DFT results

Experiment gives Co2B (tetragonal I4/mcm) an ordered moment of 0.76 μB (for Co, magnetization). AM05 gives Co2B (space group I4/mcm) (spins alternating (001) planes) an electronic density of states near the Fermi level (within about 0.4 eV) of 1.405 states/eV per atom and a highest spin magnetic moment among all atomic sites of 0.396 μ_B. PET-OMat-S (machine-learned potential) gives Li₂MgI₄ (space group Cmmm, No. 65) a G_VRH of 9.24 GPa, a VRH Young's modulus of 23.02 GPa, a polycrystalline Poisson's ratio ν (Hill average) of 0.246, a polycrystalline longitudinal sound velocity of 2.577 km/s, a transverse elastic wave velocity in the polycrystal of 1.495 km/s and a Debye temperature derived from elastic moduli of 156.7 K. r²SCAN+D3(BJ) predicts that HfSnO₄ (space group P3̄m1, No. 164) has a density ρ of 7.407 g/cm3, a nearest-neighbor distance averaged over all atoms of 2.091 Å, an a-axis lattice constant of 3.206 Å, a lattice parameter c of 18.20 Å and a ⟨d_NN⟩ (O site, 3-fold coordination) of 2.091 Å. PBEsol predicts that Ti3TaCo4Ge4 (space group Pmm2) has a ΔH_f of -0.39 eV/atom.